r2SCAN meta-GGA run on CsK₃Au₂Bi₂ in Pm (remark: doubtful) finished: static dielectric constant = 13.7
rigid-ion Morse (force field) run on TiSnO₄ in I4̄m2 finished: cell volume per atom = 12.3 Å³/atom
MS1 run on LaInOSe₂ in Aem2 finished: computed E_gap = 1.44 eV
GGA-PBEsol run on Zr2VN3 in Amm2, on the lattice of Nb2VN3 finished: ρ(300 K) = 36.2 μΩ·cm
MS-PBEl run on ScIn₄N₅ in I4̄m2 (remark: doubtful: the gap is so narrow that the bands may be inverted) finished: CBM effective mass = 0.07 m_e
GGA-PBEsol run on Zn₂LaS₃ in P3̄m1 finished: bulk modulus B0 = 83 GPa
GGA-PBEsol run on BaCaPdO₄ in P2/m (remark: doubtful) finished: average high-frequency dielectric constant = 5.029, long-wavelength refractive index n∞ averaged over polarisation directions = 2.243
GGA-PBEsol run on cubic ZrPt₃ finished: cell volume per atom = 16.0 Å³/atom; vs measured: volume = 15.88 Å³/atom (diffraction)
vdW-DF-cx run on AuSnSb in P3m1, at 1.5 GPa (remark: without LO-TO splitting) finished: highest Γ-point phonon frequency = 138 1/cm
HSE06 hybrid DFT run on Sr₂Ca₂SiGeO₈ in C2 finished: computed E_gap = 5.54 eV
GGA-PBEsol run on Rb₂AuCuSe₂ in C2/m, uniaxial strain ∥ [100]: -1% finished: lowest zone-center optical phonon frequency (negative if imaginary) = 22.46 1/cm, average high-frequency dielectric constant = 5.135, long-wavelength refractive index n∞ averaged over polarisation directions = 2.266
r2SCAN+D3(BJ) run on Hf₂Se₃Te in P3m1 finished: formation energy = -1.40 eV/atom
SevenNet-0 (machine-learned potential) run on Fe₃Ni₃Sb₂As in P6̄ (remark: not the ground state) finished: highest phonon frequency at q = 0 for the cell used in the calculation = 284.8 1/cm
GGA-PBEsol run on Hf₂Zr₂O in P3̄m1 finished: formation energy = -1.01 eV/atom
DFT-LDA run on B₆AsP₃Sb₂ in P1 (remark: doubtful: it includes the strain energy of another functional's geometry) finished: formation energy = -0.06 eV/atom
PET-OMat-S (machine-learned potential) run on Ga₃P₂As in I4̄m2, under biaxial strain of -3% in the (001) plane, other dimensions fixed finished: lowest zone-center optical phonon frequency (negative if imaginary) = 73.07 1/cm
DFT-LDA run on RbOsF6 in R-3m (remark: doubtful: it includes the strain energy of another functional's geometry) finished: formation energy = -2.33 eV/atom
PET-OMat-S (machine-learned potential) run on SrCdSi in P6₃/mmc finished: lowest zone-center optical phonon frequency (negative if imaginary) = 26.70 1/cm
PET-OMat-S (machine-learned potential) run on Hf₃TaNb₂Au₂ in I4mm finished: cell volume per atom = 19.3 Å³/atom
r2SCAN meta-GGA run on Ta3Cr in P4/mmm, -2% biaxial strain in the (100) plane finished: density of states N(E) averaged over approximately EF ± 0.2 eV = 1.127 states/eV per atom, average vF = 4.701 10⁵ m/s, strain energy = 8.909 meV per atom, average in-plane stress (tensile positive) = -5.074 GPa
r2SCAN meta-GGA run on Ca3LaY3O9 in R3 finished: lowest zone-center optical phonon frequency (negative if imaginary) = 75.91 1/cm, average high-frequency dielectric constant = 3.681, long-wavelength refractive index n∞ averaged over polarisation directions = 1.919, birefringence Δn (ne − no) = -0.025
TPSS run on Ga₄PAs₂Sb in P4̄m2 finished: cell volume per atom = 24.0 Å³/atom
DFT-LDA run on CdSn₂I₆ in C2/m (remark: doubtful: it includes the strain energy of another functional's geometry) finished: formation energy = -0.82 eV/atom
GGA-PBEsol run on VAu in P4/mmm, fixed VPt cell finished: resistivity–mean free path product in the basal plane = 4.674 10⁻¹⁶ Ω m², ρ0λ along c = 9.128 10⁻¹⁶ Ω m²